When GaN (F-43m) is measured, the band gap is 3.23 eV (cubic, 300 K). With GW (G0W0 from PBE), we obtain for zinc-blende GaN [F-43m] a theoretical minimum direct energy gap of 2.925 eV.

Calculations on Zr3Ge3N8 [R3, No. 146] ((0001)-plane biaxial strain: +2.4%) with HSE06@PBE yield a theoretical minimum direct energy gap of 2.179 eV.

Calculations on ScLuO3 [P3m1, No. 156] with HSE06 yield a theoretical minimum direct energy gap of 5.613 eV.

With HSE06@PBE, we obtain for Mg3HgO4 [Cmmm, No. 65] ((100)-plane biaxial strain: -0.75%) a theoretical minimum direct energy gap of 2.486 eV.

As measured, WSeS (alloy, P63/mmc) has an optical gap of 1.77 eV (1 layer, micro-photoluminescence peak). With GFN1-xTB (tight binding), we obtain for WSeS [P-3m1, No. 164] a theoretical minimum direct energy gap of 1.311 eV.

Experiment gives unstrained AgAlTe2 (chalcopyrite, I-42d) a band gap of 2.27 eV (300 K). With HSE06@PBE, we obtain for AgAlTe2 [I-42d] (+2.25% biaxial strain in the (001) plane) a theoretical minimum direct energy gap of 1.776 eV.

With PBE0@PBE, we obtain for In2TeSe [R3m, No. 160] ((0001) biaxial strain, ε_∥ = -4.5%, ε_⊥ = 0) a theoretical minimum direct energy gap of 1.801 eV.

Calculations on HfSnO4 [Cmmm, No. 65] with GW (G0W0 from PBE) yield a theoretical minimum direct energy gap of 4.033 eV.

With HSE06@PBE, we obtain for PbCdTe2 [P3m1, No. 156] a theoretical minimum direct energy gap of 1.928 eV.

Calculations on K4Ag2AsBi [Amm2, No. 38] ((001)-plane biaxial strain: +1.5%) with HSE06@PBE yield a theoretical minimum direct energy gap of 1.757 eV.

Calculations on MgLa2O4 [I4/mmm, No. 139] (+0.75% shear deformation between [110] and [001]) with r2SCAN+D4 yield a theoretical minimum direct energy gap of 3.036 eV.

Calculations on a nanosheet of PbSe with HSE03 yield a theoretical minimum direct energy gap of 1.539 eV.